Simulation summary

According to r2SCAN, the vanadium cobalt antimonide V4Co5Sb5 [I-4] (-1% biaxial strain in the (100) plane) has a calculated min. direct gap of 1.113 eV.

According to DD-RSH-CAM, beta-PbO [Pbcm] (+1.2% biaxial strain in the (100) plane) has a calculated min. direct gap of 3.602 eV. Experimentally, unstrained PbO (P4/nmm) has a smallest direct gap of 2.84 eV (300 K, optical absorption).

According to DD-PBE0, F [Cmce] has a calculated min. direct gap of 10.20 eV.

At the B3LYP level, BiAs3Se6 [P21/m] (+1.5% biaxial strain in the (001) plane, other dimensions held) shows a calculated min. direct gap of 1.712 eV.

At the GW (G0W0@r²SCAN) level, GeSi4C5 [P3m1] shows a calculated min. direct gap of 4.133 eV.

At the HSE06+D3(BJ) level, Y2OIBr [C2/m] shows a calculated min. direct gap of 0.579 eV.

According to r2SCAN, Al3NO7 [R3m] has a calculated min. direct gap of 2.936 eV.

At the HSE06+D3(BJ) level, C14H8S6 [P21/c] (at 2 GPa) shows a calculated min. direct gap of 1.883 eV and a hole effective mass (harmonic mean over directions) of 1.752 mₑ.

At the vdW-DF-C09 level, the lead bismuth sulfide PbBi2S4 [R-3m] (-1% biaxial strain in the (0001) plane) shows a calculated min. direct gap of 0.524 eV.

At the WC level, Cs2Zn3Cd5P2As4 [Fmm2] shows a calculated min. direct gap of 0.233 eV.

At the HSE06+D3(BJ) level, Ba2BiSb3O8 [Cm] shows a calculated min. direct gap of 4.192 eV.

According to LDA, C7H10O5 [P21] (at 0.5 GPa) has a calculated min. direct gap of 4.299 eV.

At the AM05 level, MgZn6Se5Te2 [R3m] shows a calculated min. direct gap of 0.443 eV.

At the HSE06 level, BeCdSiO4 [I-4] shows a calculated min. direct gap of 5.324 eV, a hole effective mass (harmonic mean over directions) of 1.775 mₑ, a VRH shear modulus G of 59.34 GPa, a Young's modulus E in the Hill approximation of 153.2 GPa, a single-crystal elastic constant C11 of 223.9 GPa and a single-crystal elastic constant C12 of 105.3 GPa.

According to mBJ, LiBGeO4 [I-4] (-0.5% biaxial strain in the (110) plane) has a calculated min. direct gap of 7.447 eV.

According to PBEsol+D3, C10H7F2N3O [P-1] (at 1.5 GPa) has a calculated min. direct gap of 3.072 eV.

According to HSE06+D3, C17H22B10 [P-1] (at 1 GPa) has a calculated min. direct gap of 2.794 eV.

According to HSE06, CsLaCdCl6 [P312] has a calculated min. direct gap of 5.560 eV.

According to SCAN, scheelite-type SrZnF4 (+1.5% biaxial strain in the (100) plane) has a calculated min. direct gap of 5.772 eV.

At the HSE06 level, the strontium niobium oxide SrNbO3 [P63mc] (at 15 GPa) (remark: doubtful) shows a calculated min. direct gap of 1.656 eV.

At the r²SCAN0 level, GeGa2S4 [C2/m] shows a calculated min. direct gap of 2.101 eV.

At the PBEsol level, Sr2BiSbO6 [R-3] (at 12 GPa) shows a calculated min. direct gap of 3.048 eV.

At the GW (G0W0@HSE06) level, rhombohedral BiAlO3 [R3c] (+1% biaxial strain in the (10-10) plane) shows a calculated min. direct gap of 4.400 eV.

At the HSE06 level, the lithium zinc titanium oxide Li2ZnTi3O8 [P213] (+1.6% biaxial strain in the (001) plane) shows a calculated min. direct gap of 4.932 eV.